{"formula": "Hg3SnSe2F6", "sg": "C2/m", "xc": "r2SCAN", "Se 4p electron count per atom (filled states)": 4.6, "occupied Se 4p band center relative to the valence band maximum [eV]": -1.26, "F 2p electron count per atom (filled states)": 5.7, "occupied F 2p band center relative to the valence band maximum [eV]": -2.48}
{"formula": "Cs2KCu3P2", "sg": "R-3m", "xc": "r²SCAN+rVV10 shifted to the HSE06 gap", "calculated onset energy in excess of the band gap E_g [eV]": 0.06, "direct absorption onset at α = 10 μm⁻¹ [eV]": 2.53, "direct-transition absorption coefficient α(589 nm) [per μm]": 0.00, "ideal solar conversion efficiency of a 0.5 micron thick PV cell without phonon-assisted absorption [%]": 16.8}
{"formula": "Li2CdSiS4", "sg": "I-4", "xc": "r2SCAN", "formation energy from the elements [eV/atom]": -1.13}
{"formula": "ordered Hf0.5Ti0.5In", "sg": "P4/mmm", "xc": "r2SCAN", "density of states at the Fermi level with spin-orbit coupling [per eV per atom]": 0.61}
{"formula": "Y3Zn8Ga3", "sg": "Immm", "xc": "r2SCAN", "L* (CIELAB colour)": 81, "a*": -1, "b* value": 5, "metric chroma C*_ab": 5}
{"formula": "Ag3Au", "sg": "Pmmm", "xc": "r2SCAN", "interband contribution to ε_2 at 0.5 eV": 55, "interband contribution to ε_2 at 0.75 eV": 24, "interband contribution to ε_2 at 1 eV": 9.9, "interband contribution to ε_2 at 1.25 eV": 4.9, "interband contribution to ε_2 at 1.5 eV": 2.8, "interband contribution to ε_2 at 2 eV": 1.2}
{"formula": "Cs2RbSeF", "sg": "P4/mmm", "xc": "r²SCAN+rVV10", "n-type DOS effective mass [m_0]": 0.33, "CB effective density of states at room temperature [cm^-3]": 4.7e+18, "energy distance from the lowest conduction band to the next [eV]": 0.66, "m_h [m_0]": 1.2, "m*_DOS,h [m_0]": 1.2, "effective valence band density of states (300 K) [cm^-3]": 3.3e+19}
{"formula": "YPdGa4", "sg": "Cmcm", "xc": "r2SCAN", "elastic tensor component C44 [GPa]": 39.9, "elastic tensor component C55 [GPa]": 55.5, "elastic tensor component C66 [GPa]": 35.8}
{"formula": "C26H48Cl2P2Pd", "sg": "P1", "xc": "r²SCAN+rVV10", "elastic tensor component C24 [GPa]": 0.1, "elastic tensor component C25 [GPa]": 0.1, "elastic tensor component C26 [GPa]": 0.7, "elastic tensor component C34 [GPa]": -1.5, "elastic tensor component C35 [GPa]": 1.2, "elastic tensor component C36 [GPa]": -0.3}
{"formula": "AgBi2GeTe4", "sg": "P2/m", "xc": "r²SCAN+rVV10", "Ge 4s electron count per atom (filled states)": 1.8, "barycentre of the filled part of the Ge 4s band referenced to the Fermi energy [eV]": -7.96, "Ge 4p electron count per atom (filled states)": 2.3, "Te 5s electron count per atom (filled states)": 1.8, "barycentre of the filled part of the Te 5s band referenced to the Fermi energy [eV]": -11.85, "Te 5p electron count per atom (filled states)": 4.3}
{"formula": "MgTi2NiPt2Zn2", "sg": "P-4m2", "xc": "r2SCAN", "Drude plasma frequency [eV]": 1.45, "rms band velocity at the Fermi level [×10⁵ m/s]": 2.10, "figure of merit ρ_0λ [×10⁻¹⁶ Ω m²]": 51.8, "lowest free-carrier plasma energy [eV]": 1.30, "ω_p,max [eV]": 1.52, "best-axis ρλ [×10⁻¹⁶ Ω m²]": 47.8}
{"formula": "NpAl2", "sg": "Fd-3m", "xc": "r2SCAN", "unscreened Drude ħω_p [eV]": 3.03, "ħω of the lowest plasmon [eV]": 14.53, "plasmonic quality factor −ε_1/ε_2 at 633 nm": 0.14, "solar-weighted absorptance of an optically thick sample [%]": 38, "visible light transmission (VLT) through a 10 nm film [%]": 19, "mean interband ε″ (800–2500 nm)": 51}
{"formula": "RbSnGeCl5", "sg": "C2/c", "xc": "r²SCAN+rVV10", "formation energy from the elements [eV/atom]": -1.34}
{"formula": "Ag3TeF8", "sg": "C222", "xc": "HSE06", "calculated min. direct gap [eV]": 0.37}
{"formula": "Er2Mo2C3", "sg": "C2/m", "xc": "r2SCAN", "unscreened Drude ħω_p [eV]": 3.06, "minimum principal-axis bare plasma energy ħω_p,min [eV]": 2.41, "ħω of the lowest plasmon [eV]": 18.19, "plasmonic quality factor −ε_1/ε_2 at 633 nm": 0.05, "solar-weighted absorptance of an optically thick sample [%]": 48, "visible light transmission (VLT) through a 10 nm film [%]": 33}
{"formula": "La2PdPt3Ga2", "sg": "P3m1", "xc": "r2SCAN", "formation energy from the elements [eV/atom]": -1.03}
{"formula": "MgAg6Sn2", "sg": "P42/mnm", "xc": "r2SCAN", "L* (CIELAB colour)": 86, "a*": 2, "b* value": 2, "metric chroma C*_ab": 3}
{"formula": "C3H6N7NaO2", "sg": "C2/c", "xc": "r²SCAN+rVV10", "V/N [Å3/atom]": 9.9, "measured": "volume = 10.37 Å³/atom (150 K, diffraction)"}
{"formula": "BaIn2", "sg": "Imma", "xc": "r2SCAN", "Drude plasma frequency [eV]": 2.17, "rms band velocity at the Fermi level [×10⁵ m/s]": 5.48, "figure of merit ρ_0λ [×10⁻¹⁶ Ω m²]": 61.1, "lowest free-carrier plasma energy [eV]": 1.74, "ω_p,max [eV]": 2.66, "best-axis ρλ [×10⁻¹⁶ Ω m²]": 43.0}
{"formula": "Tb2Ni2Sn", "sg": "Immm", "xc": "r2SCAN", "interband contribution to ε_2 at 3 eV": 11, "interband contribution to ε_2 at 5 eV": 7.4}
{"formula": "TiNbMo4", "sg": "Cmmm", "xc": "r2SCAN", "shear modulus G [GPa]": 99.8, "Young modulus [GPa]": 261, "ν": 0.30, "mass density [g cm⁻³]": 9.07, "inverse volume compressibility [GPa]": 222, "universal anisotropy index (5G_V/G_R + K_V/K_R − 6)": 0.29}
{"formula": "Cr2MoO8", "sg": "Cm", "xc": "HSE06", "max. abs. magnetic moment per Cr atom (within atomic spheres) [μ_B]": 0.81, "max. abs. magnetic moment per O atom (within atomic spheres) [μ_B]": 0.16}
{"formula": "AcFeCoSi2", "sg": "I-4m2", "xc": "r2SCAN", "formation energy from the elements [eV/atom]": -0.46}
{"formula": "Y3Pt2AuIn3", "sg": "P-62m", "xc": "r2SCAN", "dip position in the reflection spectrum [nm]": 420, "reflectivity at the dip wavelength [%]": 45}
{"formula": "CaTa4O8", "sg": "Cm", "xc": "r2SCAN", "elastic tensor component C44 [GPa]": 117, "elastic tensor component C55 [GPa]": 128, "elastic tensor component C66 [GPa]": 119, "elastic tensor component C15 [GPa]": -34.0, "elastic tensor component C25 [GPa]": -5.0, "elastic tensor component C35 [GPa]": -30.2}
{"formula": "Cu3Ta7O19", "sg": "P63/m", "xc": "r2SCAN", "electric field gradient (EFG) V_zz at copper nuclei [×10²¹ V/m²]": -8.52, "η_Q(Cu)": 0.41, "absolute value of the nuclear quadrupole coupling constant of copper [MHz]": 45.3, "highest-frequency Cu NQR line [MHz]": 23.3}
{"formula": "YMgNiZn", "sg": "F-43m", "xc": "r2SCAN", "calculated band gap E_g [eV]": 0.00}
{"formula": "ZnFe2(SeO3)4", "sg": "Pc", "xc": "r²SCAN+U", "hole eff. mass (b direction) [m_0]": 2.9, "hole effective mass along the a axis [m_0]": 8.4, "effective hole mass along the ab-plane normal [m_0]": 41}
{"formula": "TlAlCr2O8", "sg": "C2/m", "xc": "r2SCAN", "V/N [Å3/atom]": 14.9}
{"formula": "BaZnBiAs", "sg": "I4/mmm", "xc": "r²SCAN+rVV10", "450 nm reflectance [%]": 36, "550 nm reflectance [%]": 26, "633 nm reflectance [%]": 37, "650 nm reflectance [%]": 39}
{"formula": "MnCu2Au5", "sg": "Pbam", "xc": "r2SCAN", "calculated E_g (with SOC) [eV]": 0.00}
{"formula": "Na6CoS4", "sg": "P63mc", "xc": "r2SCAN", "site-averaged Co spin moment (incl. induced contributions) [μ_B]": 3}